Calculated properties

The (001) facet of Al8Ir2V in Immm (11.1 Å slab) was studied in PBEsol, where its surface energy equals 2.13 J/m².
Within TM, a neutral O vacancy (VO) (4-fold site) in H3LiO2 in C2/m (vs. pure elements, 48 atoms/cell) (remark: doubtful: it includes the strain energy of another functional's geometry) is found to have a formation enthalpy of 3.68 eV.
Within HSE06, the (010) facet of Bi2O3 in Pbcn (7.8 Å slab) is found to have a surface energy of 0.18 J/m².
Within HSE06, Mg3SeTe2 in Immm is found to have an atomic volume of 24.2 Å³/atom.
The (001) facet of AsBiS3 in Pnma (13.0 Å slab) was studied in HISS, where its electron affinity equals 4.35 eV.
NiO2Sb in C2221 was studied in PET-OMat-S (machine-learned potential) (remark: without LO-TO splitting), where its highest-frequency Γ mode without LO–TO splitting equals 585 cm^-1.
As measured, BiISe (Pnma) has a = 8.707, b = 4.22, c = 10.584 Å (on the paper's own axes). Within r2SCAN, BiISe in Pnma is found to have a unit cell dimension a of 8.962 angstrom, a cell parameter along the b axis of 4.259 angstrom and a c-axis lattice parameter of 11.01 angstrom.
Within SCAN, Ba4SSi2Te7 in Pm (remark: doubtful: it includes the strain energy of another functional's geometry) is found to have a mixing enthalpy with respect to Ama2 Ba2SiS4 and Ama2 Ba2SiTe4 of -20.31 meV per atom.